Calculated properties

We ran PET-OMat-S (machine-learned potential) on W3Si4 (tungsten silicide) (I4/mmm, #139) (+3.38% shear deformation between [110] and [001]) and found that its lowest optical phonon at the zone centre (negative if imaginary) is 116.1 cm⁻¹.
When Na2H6PtO6 (P-3, #147) is calculated with rVV10, the highest zone-centre vibration of the computed cell is 3375 cm⁻¹.
We ran PBEsol on rocksalt PbTe (Fm-3m, #225) (under uniaxial strain of +3.6% in the [111] direction, other dimensions fixed) (remark: without LO-TO splitting) and found that its highest zone-center phonon is 33 cm⁻¹. In the lab, unstrained PbTe (rock salt, Fm-3m) shows a highest zone-centre phonon of 18 cm⁻¹ (5 K, optical spectroscopy).
We ran BEEF-vdW on Zn4InGaO7 (zinc indium gallium oxide) (P6_3/mmc, #194) and found that its volume is 12.5 Å³ per atom.
When Ti3NbGa2N2 (titanium niobium gallium nitride) (P3m1, #156) is calculated with r2SCAN (remark: without LO-TO splitting), the highest zone-center phonon is 591 cm⁻¹.
When Ni8Al3C (P422) is calculated with BEEF-vdW, the volume is 11.6 Å³ per atom.
We ran PBEsol on CoPt2NiSi2 (R3m) (+0.75% biaxial strain in the (0001) plane) and found that its volume is 13.5 Å³ per atom.
We ran rev-vdW-DF2 on CaAuC2 (calcium gold carbide) (Amm2, #38) (remark: doubtful: it includes the strain energy of another functional's geometry) and found that its formation energy is 0.18 eV per atom.
We ran HSE06 on InGa4As2Sb3 (Imm2) (-1% biaxial strain in the (001) plane) and found that its volume is 27.2 Å³ per atom.
When AgInCl4 (I-4) (at 3 GPa) is calculated with r2SCAN, the volume is 25.2 Å³ per atom.
When the Ni-Cu-Al compound NiCu2Al (F-43m, #216) (lattice fixed to that of PtCu2Al) is calculated with r2SCAN (remark: without LO-TO splitting), the highest zone-center phonon is 256 cm⁻¹.
We ran LDA on SbSeI (P6_3mc, #186) and found that its formation energy is -0.47 eV per atom. In the lab, SbSeI (Pnma) shows a formation enthalpy of -22.3 kcal/mol, or -0.322 eV/atom (vapour pressure measurement).